Simulation summary

Crystal, Space group, Functional, Remark, Result, lab value
ThCr2Si2-type LaIr2Si2, -, DFT-PBE, -, calculated E_gap 0.00 eV, "LaIr2Si2 (P4/nmm): band gap = 0 eV (a metal, no gap)"
Cs4CrSiP4, "P-1, no. 2", r2SCAN+rVV10, -, formation energy from the elements -0.57 eV/atom, -
Rb2HgSe2, Ibam, DFT-PBE, -, calculated E_gap 1.25 eV, -
CuFeO(AsO4), "C2/c, no. 15", a study of an altermagnet's splitting in HSE06 (with r2SCAN's k-mesh correction), from a coarse k-mesh, HSE06-calculated average altermagnetic (AM) splitting of opposite-spin bands 0.091 eV, -
BSe, "R-3m, no. 166", DFT-r2SCAN, -, shear elastic modulus 31 GPa; E-modulus 72 GPa, -
NaOH·H2O, "P21, no. 4", HSE06+D3, -, atomic volume 8.3 Å3/atom, -
double perovskite La2CuRuO6, -, DFT-r2SCAN, -, site magnetic moment (max.) 1.27 μB; saturation magnetic polarisation J_s 0.28 T; magnitude of the spin polarisation P at the Fermi energy 100 %; energy of the lowest non-ferromagnetic order relative to the ferromagnetic state 15 meV per magnetic atom, -
VPd2, "Immm, no. 71", DFT-r2SCAN, -, magnetization M 0.00 μ_B/atom, -